We ran WC on HfZrO (space group P3m1) and found that its calculated bandgap is 0.00 eV.
We ran HSE06 on YCu2Al (space group R-3m) (remark: doubtful: it includes the strain energy of another functional's geometry) and found that its enthalpy of formation is -0.39 eV/atom.
When monoclinic PdGeS3 (space group C2/m) is calculated with r2SCAN+rVV10, the average bond length from Ge to its 4 closest atoms is 2.232 Å.
When rhombohedral InMg3Ge8 (space group R-3m) is calculated with HSE06, the calculated bandgap is 0.00 eV.
When tetragonal ordered AlP0.5As0.25Sb0.25 (space group I-42m) is calculated with rVV10 (remark: doubtful: it includes the strain energy of another functional's geometry), the enthalpy of formation is -0.46 eV/atom.
When hexagonal ScCsTe2 (space group P63/mmc) is calculated with r2SCAN, the low-frequency dielectric constant is 13.9.
When Zr6CuIn (space group Pm-3) is calculated with r2SCAN, the cell volume per atom is 21.2 Å³ per atom.
We ran r2SCAN+D3(BJ)-ATM on LaAgO2 (space group P63/mmc) (remark: without LO-TO splitting) and found that its highest Γ-point phonon frequency is 627 cm-1.
We ran WC on tetragonal GaIr2W (space group P4/mmm) (lattice parameters set to TaIr2Ga values) and found that its calculated bandgap is 0.00 eV.
When triclinic CsSiTe3 (space group P-1) is calculated with r2SCAN+D3(BJ) (remark: doubtful: it includes the strain energy of another functional's geometry), the enthalpy of formation is -0.54 eV/atom.
We ran PET-MAD-S 1.6+D3(BJ) (machine-learned potential) on tetragonal K2Cs2OAt2 (space group I4/mmm) and found that its compression modulus is 10 GPa.
We ran SevenNet-l3i5 (machine-learned potential) on orthorhombic AuPtBa2 (space group Amm2) (under 6 GPa) and found that its cell volume per atom is 28.5 Å³ per atom.
We ran PET-MAD-S 1.6+D3(BJ) (machine-learned potential) on chalcopyrite magnesium silicon nitride (under 10 GPa) and found that its cell volume per atom is 9.9 Å³ per atom.
We ran PBEsol on tetragonal YZnCa2 (space group P4mm) and found that its resistivity ρ at 300 K is 92.3 μΩ-cm.
We ran OFR2 on tetragonal Al3Ni2W (space group P4/mmm) and found that its enthalpy of formation is -0.42 eV/atom.
When monoclinic Rh10ScZr (space group C2/m) is calculated with PBEsol, the compression modulus is 242 GPa.
We ran rSCAN on orthorhombic Li5NBr2 (space group Immm) (applied [010]–[100] shear of +2.25%) and found that its E_strain is 0.670 meV atom⁻¹ and its σ_shear is 0.556 GPa.
When orthorhombic Hf2N2Te (space group Immm) is calculated with MACE-MPA-0 (machine-learned potential), the min. optical phonon freq. at Γ (imag. as negative) is 28.59 cm-1.
We ran r2SCAN on orthorhombic CuYBaSe3 (space group Cmcm) (biaxial ε∥ = -1%, (001) plane) and found that its lattice parameter along the a axis is 4.127 Å, its b-axis length is 13.88 Å, its cell parameter along the c axis is 10.70 Å, its ρ_calc is 5.704 g/cc, its average nearest-neighbor distance ⟨dNN⟩ is 2.654 Å and its shortest Se–neighbor distance in the first coordination shell is 2.454 Å.
When Ag2HgSiSe3Te (space group Cm) (+1.5% biaxial strain in the (001) plane, other dimensions held) is calculated with r2SCAN, the E_strain is 3.555 meV atom⁻¹ and the mean in-plane normal stress in the tension-positive convention is 1.360 GPa.
When tetragonal W2MgSi2 (space group P4/mbm) is calculated with SOGGA, the calculated bandgap is 0.00 eV.
We ran r2SCAN on monoclinic ordered AgTe0.5S1.5 (space group Cc) and found that its min. optical phonon freq. at Γ (imag. as negative) is 32.02 cm-1, its ⟨ε∞⟩ is 7.886 and its direction-averaged n(0) is 2.808.
We ran HSE06 on MgHg4SeTe4 (space group Imm2) (at 1 GPa) and found that its calculated direct band gap is 0.388 eV.
We ran PBEsol on L12 TiIr3 (space group Pm-3m) (+2% biaxial strain in the (001) plane) and found that its cell volume per atom is 14.4 Å³ per atom. In experiments on unstrained TiIr3 (Pm-3m), the volume is 14.36 Å³/atom (diffraction).